DFT results

| Formula | Symmetry | Case | Functional | Remark | Result | experiment |
|---|---|---|---|---|---|---|
| Li₂MgBr₄ | Cmmm | +1.6% uniaxial strain along [010] | HSE | - | lattice constant a 7.780 Å; cell parameter along the b axis 11.22 Å; lattice parameter c 3.848 Å; D_calc 3.538 g/cc; average nearest-neighbor distance 2.690 Å; shortest center-to-vertex distance in the Br coordination polyhedron 2.667 Å | Li2MgBr4 (Cmmm): a = 7.779, b = 11.043, c = 3.865 Å (318 K, neutron powder diffraction, on the paper's own axes) |
| MnIrPt₆ | I4/mmm | +2.4% biaxial strain in the (001) plane | r²SCAN | - | lattice constant a 5.673 Å; lattice parameter c 7.596 Å; D_calc 19.26 g/cc; average nearest-neighbor distance 2.762 Å; shortest center-to-vertex distance in the Pt coordination polyhedron 2.762 Å; distance from Pt to its farthest first-shell neighbor 2.837 Å | - |
| BaBi₂Al₂O₇ | R32 | -2% uniaxial strain along [0001] | HSE | - | lattice constant a 5.543 Å; lattice parameter c 23.78 Å; D_calc 5.678 g/cc; average nearest-neighbor distance 1.886 Å; shortest center-to-vertex distance in the Al coordination polyhedron 1.731 Å; distance from Al to its farthest first-shell neighbor 1.764 Å | - |
| CS₁₄ | R3̄m | +1.5% biaxial strain in the (0001) plane | HSE06+D3 | - | lattice constant a 11.21 Å; lattice parameter c 11.77 Å; D_calc 1.790 g/cc; average nearest-neighbor distance 1.939 Å; shortest center-to-vertex distance in the C coordination polyhedron 1.542 Å; distance from C to its farthest first-shell neighbor 1.542 Å | unstrained CS14 (R-3m): a = 10.668, c = 11.551 Å (diffraction) |
| Rb₂Sb₂SSe₃ | P1 | - | r²SCAN | - | lattice constant a 6.784 Å; cell parameter along the b axis 6.929 Å; lattice parameter c 7.152 Å; D_calc 3.925 g/cc; average nearest-neighbor distance 2.752 Å | - |
| zircon-type scandium vanadate | - | -1.5% biaxial strain in the (110) plane | HSE | - | lattice constant a 6.800 Å; lattice parameter c 6.018 Å; D_calc 3.818 g/cc; average nearest-neighbor distance 1.765 Å; shortest center-to-vertex distance in the O coordination polyhedron 1.690 Å; distance from O to its farthest first-shell neighbor 1.690 Å | unstrained ScVO4 (I41/amd): a = 6.777, c = 6.134 Å (X-ray powder diffraction), density 3600 kg/m³ |
| TiRuSi | Pnma | +2% uniaxial strain along [010] | r²SCAN | - | lattice constant a 6.119 Å; cell parameter along the b axis 4.057 Å; lattice parameter c 7.019 Å; D_calc 6.747 g/cc; average nearest-neighbor distance 2.493 Å; shortest center-to-vertex distance in the Ru coordination polyhedron 2.389 Å | - |
| Ge3Si3C2 | Pm | +1% biaxial strain in the (001) plane | r²SCAN | - | lattice constant a 6.008 Å; cell parameter along the b axis 3.549 Å; lattice parameter c 6.162 Å; D_calc 4.123 g/cc; average nearest-neighbor distance 1.997 Å; shortest center-to-vertex distance in the C coordination polyhedron 1.580 Å | - |
| coronene (C₂₄H₁₂) | P2₁/c | at 1 GPa | r2SCAN+D3(BJ) | - | lattice constant a 9.727 Å; lattice parameter c 15.39 Å; D_calc 1.563 g/cc; average nearest-neighbor distance 1.193 Å; shortest center-to-vertex distance in the C coordination polyhedron 1.080 Å; distance from C to its farthest first-shell neighbor 1.418 Å | C24H12 (P21/c): a = 10.085, b = 4.691 Å (single crystal, 295 K, single-crystal X-ray diffraction, on the paper's own axes) |
| Cd₅Se₄Te | R3m | +0.5% biaxial strain in the (11-20) plane | HSE | - | lattice constant a 4.414 Å; lattice parameter c 54.25 Å; D_calc 5.499 g/cc; average nearest-neighbor distance 2.681 Å; shortest center-to-vertex distance in the Se coordination polyhedron 2.659 Å; distance from Se to its farthest first-shell neighbor 2.688 Å | - |
| Ca2Ta2O7 | Fd-3m | - | r²SCAN | - | lattice constant a 10.45 Å; D_calc 6.445 g/cc; average nearest-neighbor distance 2.055 Å | a = 10.37 Å (diffraction) |
| MnCrF₆ | R3̄ | - | r²SCAN | doubtful | lattice constant a 4.968 Å | - |
| CsRb₃Cu₂Sn₂ | Pm | +1% biaxial strain in the (010) plane | GGA-PBEsol | - | lattice constant a 6.269 Å; cell parameter along the b axis 6.688 Å; lattice parameter c 8.047 Å; D_calc 4.027 g/cc; average nearest-neighbor distance 3.081 Å; shortest center-to-vertex distance in the Sn coordination polyhedron 2.487 Å | - |
| Ta2Mo5 | R-3m | -2% biaxial strain in the (10-10) plane | r²SCAN | - | lattice constant a 4.556 Å; lattice parameter c 19.04 Å; D_calc 12.51 g/cc; average nearest-neighbor distance 2.678 Å; shortest center-to-vertex distance in the Ta coordination polyhedron 2.726 Å; distance from Ta to its farthest first-shell neighbor 3.198 Å | - |
| EuZnIn | Imm2 | - | GGA-PBEsol | - | lattice constant a 4.741 Å; cell parameter along the b axis 7.498 Å; lattice parameter c 8.037 Å; D_calc 7.723 g/cc; average nearest-neighbor distance 2.903 Å; shortest center-to-vertex distance in the In coordination polyhedron 2.738 Å | - |
| Ni₂AgCu₄ | Imm2 | - | r²SCAN | - | lattice constant a 2.615 Å; cell parameter along the b axis 3.470 Å; lattice parameter c 18.50 Å; D_calc 9.484 g/cc; average nearest-neighbor distance 2.498 Å | - |
| Ti2RuNiBi2 | I-42d | - | HSE | - | lattice constant a 6.117 Å; lattice parameter c 12.19 Å; D_calc 9.805 g/cc; average nearest-neighbor distance 2.594 Å; shortest center-to-vertex distance in the Bi coordination polyhedron 2.586 Å; distance from Bi to its farthest first-shell neighbor 3.085 Å | - |
| Fe₄Pt₄Ni | I4/mmm | at 8 GPa | GGA-PBEsol | - | lattice constant a 7.979 Å; lattice parameter c 3.594 Å; D_calc 15.42 g/cc; average nearest-neighbor distance 2.575 Å; shortest center-to-vertex distance in the Fe coordination polyhedron 2.556 Å; distance from Fe to its farthest first-shell neighbor 2.705 Å | - |
| Rb₃SF | Pm3̄m | - | HSE | - | lattice constant a 5.338 Å; D_calc 3.357 g/cc; average nearest-neighbor distance 2.890 Å | - |
| RaMnTeO6 | P312 | at 6 GPa | HSE | - | lattice constant a 5.053 Å; lattice parameter c 5.816 Å; D_calc 6.516 g/cc; average nearest-neighbor distance 1.978 Å | - |
| Mn₅B₆ | Cmmm | no spin | r²SCAN | - | lattice constant a 2.942 Å; cell parameter along the b axis 20.43 Å; lattice parameter c 2.810 Å; D_calc 6.678 g/cc; average nearest-neighbor distance 1.915 Å | - |
| CuBi2S3F | P21/m | +1% uniaxial strain along [010] | GGA-PBEsol | doubtful: the cells may differ in a second way, such as a distortion that only some of them made, so their differences needn't come from the stated change | lattice constant a 7.564 Å; lattice parameter c 9.822 Å; D_calc 7.091 g/cc; average nearest-neighbor distance 2.420 Å; shortest center-to-vertex distance in the S coordination polyhedron 2.273 Å; distance from S to its farthest first-shell neighbor 2.902 Å | - |
| TiPdGe | P6̄2m | +1% uniaxial strain along [1-100] | r²SCAN | - | lattice constant a 6.641 Å; lattice parameter c 3.695 Å; D_calc 8.056 g/cc; average nearest-neighbor distance 2.562 Å; shortest center-to-vertex distance in the Ge coordination polyhedron 2.479 Å; distance from Ge to its farthest first-shell neighbor 2.730 Å | unstrained TiPdGe (P-62m): a = 6.603, c = 3.7 Å (293 K, diffraction) |
| Ca₃SnF₂ | Cmcm | - | HSE | - | lattice constant a 9.028 Å; cell parameter along the b axis 11.67 Å; lattice parameter c 5.281 Å; D_calc 3.307 g/cc; average nearest-neighbor distance 2.468 Å; shortest center-to-vertex distance in the Sn coordination polyhedron 3.344 Å | - |
| RbSc₅Te₄Se₄ | Cm | +2.4% biaxial strain in the (001) plane | r²SCAN | - | lattice constant a 21.29 Å; cell parameter along the b axis 4.134 Å; lattice parameter c 9.939 Å; D_calc 4.489 g/cc; average nearest-neighbor distance 2.835 Å; shortest center-to-vertex distance in the Rb coordination polyhedron 3.711 Å | - |
| niccolite (nickel arsenide) | - | +2.25% biaxial strain in the (0001) plane | r²SCAN | - | lattice constant a 3.683 Å; lattice parameter c 4.917 Å; D_calc 7.683 g/cc; average nearest-neighbor distance 2.456 Å; shortest center-to-vertex distance in the As coordination polyhedron 2.456 Å; distance from As to its farthest first-shell neighbor 2.456 Å | unstrained NiAs (niccolite, P63/mmc): density 7.57 g/cm³ (273 K); unstrained NiAs (nickeline, P63/mmc): a = 3.619, c = 5.025 Å |
| ZrBi | P2₁3 | - | GGA-PBEsol | - | lattice constant a 5.751 Å; D_calc 10.48 g/cc; average nearest-neighbor distance 2.977 Å | - |
| BaCaPH | P63mc | - | r²SCAN | - | lattice constant a 4.789 Å; D_calc 3.235 g/cc; average nearest-neighbor distance 2.560 Å | - |
| SnTe2 | Pa-3 | - | r²SCAN | - | lattice constant a 7.601 Å; D_calc 5.656 g/cc; average nearest-neighbor distance 2.919 Å; shortest center-to-vertex distance in the Sn coordination polyhedron 3.206 Å; distance from Sn to its farthest first-shell neighbor 3.206 Å | - |
| ZrAl3-type Pd3In | I4/mmm | -0.5% biaxial strain in the (110) plane | r²SCAN | - | lattice constant a 4.091 Å; lattice parameter c 15.29 Å; D_calc 11.27 g/cc; average nearest-neighbor distance 2.794 Å; shortest center-to-vertex distance in the In coordination polyhedron 2.798 Å; distance from In to its farthest first-shell neighbor 2.908 Å | - |
| Ba2ZnAsBi | P21/m | -1% biaxial strain in the (010) plane | HSE | - | lattice constant a 7.919 Å; cell parameter along the b axis 4.729 Å; lattice parameter c 10.01 Å; D_calc 5.770 g/cc; average nearest-neighbor distance 2.774 Å; shortest center-to-vertex distance in the Bi coordination polyhedron 2.798 Å | - |
| CaIrGaSn | Cmc2₁ | at 1 GPa | r²SCAN | - | lattice constant a 4.270 Å; cell parameter along the b axis 10.54 Å; lattice parameter c 7.244 Å; D_calc 8.573 g/cc; average nearest-neighbor distance 2.715 Å; shortest center-to-vertex distance in the Ga coordination polyhedron 2.605 Å | - |